With DFT-LDA, we obtain for AlN3Sc2 (C2/m) a calculated max. energy gap near E_F of 0.387 eV and a calculated energy separation between the highest filled and lowest empty states of 0.387 eV.
Calculations on a neutral Va_O center (next to 1 Hf) in Ba2HfO4 (I4/mmm) (35-atom cell) with PBE+U yield a calculated max. energy gap near E_F of 3.005 eV and a calculated energy separation between the highest filled and lowest empty states of 0.306 eV.
With GGA-PBEsol, we obtain for a neutral Ga_P center (next to 1 Al and 3 Ga) in AlGaInP3 (P3m1) (24-atom cell) a calculated max. energy gap near E_F of 0.281 eV and a calculated energy separation between the highest filled and lowest empty states of 0.000 eV.
With PBEsol+D3, we obtain for a neutral Zn-on-In antisite (4-fold site) in rhombohedral ZnIn2S4 (R3m) (28-atom cell) a calculated max. energy gap near E_F of 0.982 eV and a calculated energy separation between the highest filled and lowest empty states of 0.000 eV. As measured, undoped ZnIn2S4 (R3m) has a band gap of 2.86 eV (single crystal, optical absorption at room temperature).
With HSE, we obtain for Rb3Cr2Cl9 (P63/mmc) a calculated max. energy gap near E_F of 3.892 eV, a calculated energy separation between the highest filled and lowest empty states of 3.892 eV and a max. atomic spin moment m_s of 2.944 Bohr magnetons.
With MS2, we obtain for a Cl_O center (next to 4 Be) in Be3O4Zn (Amm2) (1 in 16) a calculated max. energy gap near E_F of 3.259 eV and a calculated energy separation between the highest filled and lowest empty states of 0.000 eV.
With GFN1-xTB (tight binding), we obtain for a Ga_Si center in CSi (R-3m) (1 in 14) a calculated max. energy gap near E_F of 0.779 eV and a calculated energy separation between the highest filled and lowest empty states of 0.000 eV. As measured, undoped CSi (4H, P63mc) has a band gap of 3.23 eV (indirect).
Calculations on a neutral Va_Ge center (site 1 of 5) in Ge5N8Si (Pm) (28-atom cell) with PW91 yield a calculated max. energy gap near E_F of 1.443 eV and a calculated energy separation between the highest filled and lowest empty states of 0.000 eV.
With PBE0@PBE, we obtain for a neutral Va_O center (next to 1 Ge) in GeHf2O8Si (I-4) (24-atom cell) a calculated max. energy gap near E_F of 5.139 eV and a calculated energy separation between the highest filled and lowest empty states of 5.139 eV.
Calculations on a Mo_Bi center in BiLi2NbO6 (R3) (1 in 4) with GGA-PBE yield a calculated max. energy gap near E_F of 1.586 eV and a calculated energy separation between the highest filled and lowest empty states of 0.000 eV.
Calculations on a Cd_Na center (3-fold site) in anticotunnite Na2S (1 in 16) with GGA-PBE yield a calculated max. energy gap near E_F of 1.311 eV and a calculated energy separation between the highest filled and lowest empty states of 0.000 eV.
Calculations on AsBiO6Ru2 (R3) with r2SCAN0 yield a calculated max. energy gap near E_F of 1.922 eV and a calculated energy separation between the highest filled and lowest empty states of 0.824 eV.
Calculations on YSc2N3 (I4/mmm) with mBJ yield a calculated max. energy gap near E_F of 0.964 eV and a calculated energy separation between the highest filled and lowest empty states of 0.964 eV.
Calculations on a neutral H_i center in CuRbS3Th (Cmcm) (36-atom cell) with r²SCAN yield a calculated max. energy gap near E_F of 1.294 eV and a calculated energy separation between the highest filled and lowest empty states of 0.912 eV.
With HSE06@PBE, we obtain for a neutral O interstitial in monoclinic HfO2 (P21/c) (24-atom cell) a calculated max. energy gap near E_F of 5.726 eV and a calculated energy separation between the highest filled and lowest empty states of 5.726 eV. When undoped HfO2 (monoclinic, P21/c) is measured, the band gap is 6.0 eV (approximate).
With HSE, we obtain for CsKO (F-43m) a calculated max. energy gap near E_F of 3.238 eV and a calculated energy separation between the highest filled and lowest empty states of 3.238 eV.
Calculations on C6Si5Sn (P3m1) with GFN1-xTB (tight binding) yield a calculated max. energy gap near E_F of 1.842 eV and a calculated energy separation between the highest filled and lowest empty states of 1.842 eV.
With rev-vdW-DF2, we obtain for ε-GaTe (P-6m2) a calculated max. energy gap near E_F of 0.217 eV and a calculated energy separation between the highest filled and lowest empty states of 0.217 eV. As measured, GaTe (monoclinic layered, C2/m) has a band gap of 1.66 eV (photoluminescence).
With AM05, we obtain for a neutral Va_O center (5-fold site) in BaO6SrTi2 (R3m) (30-atom cell) a calculated max. energy gap near E_F of 1.951 eV and a calculated energy separation between the highest filled and lowest empty states of 0.000 eV. Measurements on Ba0.5Sr0.5TiO3 (alloy, Pm-3m) find an optical gap of 3.05 eV (film, spin-coated at 5500 rpm on Si, annealed at 850 C, Tauc plot from reflectance).
With GGA-PBE, we obtain for a W_Mo center (site 2 of 4) in Mo4S3Se5 (Cm) (1 in 8) a calculated max. energy gap near E_F of 0.889 eV and a calculated energy separation between the highest filled and lowest empty states of 0.889 eV.
Calculations on an In_Ga center in CuAu-ordered AlAs2Ga (P-4m2) (1 in 8) with PBE+D3(BJ) yield a calculated max. energy gap near E_F of 0.991 eV and a calculated energy separation between the highest filled and lowest empty states of 0.991 eV.
Calculations on a neutral S vacancy (next to 1 Cd and 3 Hg) in CdHgS2 (R3m) (28-atom cell) with r2SCAN+rVV10 yield a calculated max. energy gap near E_F of 1.344 eV and a calculated energy separation between the highest filled and lowest empty states of 1.344 eV.
With PBE0, we obtain for a Bi_Ge center (4-fold site) in Ge3N8Si3 (Imm2) (1 in 6) a calculated max. energy gap near E_F of 1.446 eV and a calculated energy separation between the highest filled and lowest empty states of 0.000 eV.
With HSE06@PBE, we obtain for a neutral Ge_Si center in GeO6Si2 (C2) (36-atom cell) a calculated max. energy gap near E_F of 6.210 eV and a calculated energy separation between the highest filled and lowest empty states of 6.210 eV.
Calculations on C substituting for Ge in zinc-blende SiGe (F-43m) (6.25% C) with GGA-PBE yield a calculated max. energy gap near E_F of 0.446 eV and a calculated energy separation between the highest filled and lowest empty states of 0.446 eV. Experimentally, Si0.5Ge0.5 (alloy, amorphous) has an optical gap of 1.45 eV (film, hydrogenated a-Si,Ge:H, about 50 at.% Ge, glow discharge, Tauc plot).
With HSE03, we obtain for an As_Te center (6-fold site) in a sheet of Sb2Te3 (under -2% of biaxial strain in its plane, 8.33% As) a calculated max. energy gap near E_F of 0.810 eV and a calculated energy separation between the highest filled and lowest empty states of 0.000 eV.
With GGA-PBEsol, we obtain for a neutral H interstitial in Mg3CTe (Pm-3m) (35-atom cell) a calculated max. energy gap near E_F of 0.765 eV and a calculated energy separation between the highest filled and lowest empty states of 0.000 eV.
With GGA-PBE, we obtain for TaNbP2 (Pc) a calculated max. energy gap near E_F of 0.286 eV.
With PBE+D4, we obtain for Cd substituting for In (site 1 of 3) in In3GaSe2S2 (P3m1) (under -3% of biaxial strain in the (0001) plane, 1 in 12) a calculated max. energy gap near E_F of 1.048 eV and a calculated energy separation between the highest filled and lowest empty states of 0.000 eV.
With HSE06@PBE, we obtain for Ag substituting for Si (site 2 of 2) in GeSi3O8 (C2/m) (1 in 9) a calculated max. energy gap near E_F of 2.913 eV, a calculated energy separation between the highest filled and lowest empty states of 1.663 eV, a total spin moment m_s of the cell of 1 Bohr magnetons and a max. atomic spin moment m_s of 0.371 Bohr magnetons.
Calculations on α-cristobalite O2Si with GGA-PBEsol yield a calculated max. energy gap near E_F of 5.571 eV and a calculated energy separation between the highest filled and lowest empty states of 5.571 eV. When O2Si (amorphous, fused silica) is measured, the band gap is 9.0 eV (298 K).
With HSE06@PBE, we obtain for a neutral Se interstitial in Sb4SSeTe4 (P1) (30-atom cell) (remark: doubtful: the k-points may have missed a band edge, or a crossing of bands) a calculated max. energy gap near E_F of 0.539 eV and a calculated energy separation between the highest filled and lowest empty states of 0.539 eV.